Simulation summary

compound & space group & system & theory & remark & result & measured \\
\hline
Be2 O7 Si1 Y2 & C2/c & - & r²SCAN & - & atomic volume 10.4 Å3/atom & Be2 O7 Si1 Y2 (P-421m): volume 10.50 Å³/atom (diffraction) \\
Co1 Ga1 Sc2(1 1 0) surface & P4/mmm & - & r²SCAN & - & ΔE$_{ads}$ of undissociated CH$_{4}$ at the r²SCAN level -0.15 eV & - \\
BiAl(BO3)2 & R-3 & - & HSE & - & computed band-gap energy 5.60 eV & - \\
Ba7 Ge2 S6 & Imm2 & - & r²SCAN & - & ρ 4.32 g/cm³; E$_{compound}$ − E$_{competing}$ phases 79 meV/atom; cohesive energy per atom 4.64 eV atom⁻¹ & - \\
O9 P2 Si1 V1 & P4/ncc & - & r2SCAN+U & - & elastic shear modulus 48 GPa; E-modulus 100 GPa & - \\
Li2InTe2 & P-3m1 & - & r²SCAN & - & K$_{0}$ 32 GPa & - \\
In1 Pt4 & Cmmm & - & r²SCAN & - & K$_{0}$ 229 GPa & - \\
Pb2Ti3O8 & R-3m & - & HSE & - & computed band-gap energy 3.20 eV & - \\
PdHfF8 & C2/c & - & HSE & - & computed band-gap energy 3.63 eV & - \\
Mn5As4 & P-43m & - & r²SCAN & - & highest magnetic moment on any atom 3.97 μB; saturation magnetisation μ_0M_s 0.94 T; spin polarization ratio at the Fermi energy (absolute value) 59 % & - \\
Ag1 Li1 S3 Si1 & Cc & - & HSE & - & atomic volume 20.6 Å3/atom & - \\
Li6 O2 Te1 & Pnma & - & r²SCAN & - & atomic volume 12.8 Å3/atom & - \\
HfPtGe & P63mc & (10-11) surface & r²SCAN & may be polar & specific surface energy 1.99 J m⁻² & - \\
Mo1 Te4 W1 & P$\bar{6}$m2 & - & r2SCAN+rVV10 & - & atomic volume 25.7 Å3/atom & - \\
I1 Sb5 Zn4 & I$\bar{4}$ & - & r2SCAN+rVV10 & - & atomic volume 30.0 Å3/atom & - \\
Fe1 Mn2 N3(01$\bar{1}$1) surface & P$\bar{3}$m1 & - & r²SCAN & - & work function Φ 4.68 eV & - \\